Task: estimate the DFT (PBEsol) result for KInGe (P-6m2).
Answer: density of states within about 0.2 eV of the Fermi energy 0.107 states/eV per atom

Task: estimate the r2SCAN meta-GGA result for Mn2HgCd3Te6 (P3m1, trigonal) (remark: not the ground state).
Answer: ΔH_f -0.51 eV/atom

Q: What does HSE06 hybrid DFT give for Co2MgCa2 (Immm, orthorhombic) (remark: doubtful: the run may have ended in a false, metastable or unconverged electronic or spin state)?
A: The ΔH_f is 0.10 eV/atom.

Task: estimate the MACE-MPA-0 (machine-learned potential) result for Ag2Pt3Ba (P6/mmm, hexagonal).
Answer: ΔH_f -0.38 eV/atom

Q: What does DFT (PBEsol) give for Ge5SiN8 (R-3m, rhombohedral)?
A: The isotropic aggregate V_S is 5.378 km s⁻¹ and the Debye temperature (elastic) is 830.5 K.

Task: estimate the HSE06 hybrid DFT result for Ta2VSi2Ge (Cmmm).
Answer: calculated VBM–CBM gap 0.00 eV

Q: What does PBEsol+SOC give for GaYSi2 (P4/mmm, tetragonal) (remark: doubtful)?
A: The mean carrier speed at the Fermi energy is 7.299 10⁵ m/s.

Q: What does BEEF-vdW give for MgNb2Sc (P4/mmm, tetragonal) (remark: without LO-TO splitting)?
A: The maximum zone-center phonon frequency (no LO-TO splitting) is 317 cm⁻¹.

Q: What does vdW-DF-cx give for Mg5ScPd3Zn3 (Imm2) (remark: doubtful: it includes the strain energy of another functional's geometry)?
A: The ΔH_f is -0.44 eV/atom.

As measured, In0.5Al0.5P (zincblende random alloy, F-43m) has a smallest direct gap of 2.6 eV (film, low-temperature optical absorption).
Q: What does HSE06 hybrid DFT give for CuPt-ordered InAlP2 (R3m) (at 3 GPa)?
A: The calculated direct band gap is 2.652 eV.

Task: estimate the r2SCAN meta-GGA result for Li2GeI4 (C2/m, monoclinic).
Answer: theoretical density 4.395 g/cm³, avg. NN distance r_NN 2.901 Å, a 15.39 Å, b lattice parameter 4.357 Å, unit cell dimension c 7.412 Å and angle β between the conventional lattice vectors a and c 115.4 degrees

Q: What does HISS give for ZnLiFrPo2 (I-4m2, tetragonal)?
A: The mean atomic volume is 34.5 Å3/atom.

Q: What does HSE06 hybrid DFT give for Mo3S5Se (R3, rhombohedral)?
A: The calculated VBM–CBM gap is 1.15 eV.

Task: estimate the DFT (PBEsol) result for Ga2NbTi (P4/mmm, tetragonal).
Answer: lowest zone-center optical phonon frequency (negative if imaginary) 159.1 cm⁻¹, ρ_ph(300 K) in the ab plane 17.31 μΩ cm, e-ph resistivity at 300 K (I ∥ c) 18.79 μΩ cm, total EPC strength λ 0.450 and electronic MFP λ_e (T = 300 K) 7.407 nm

Task: estimate the DFT (PBEsol) result for LiBC4N4 (P-43m).
Answer: static dielectric constant 2.8

Q: What does HISS give for SrLa2HfO6 (R3)?
A: The CBM effective mass is 0.53 m0.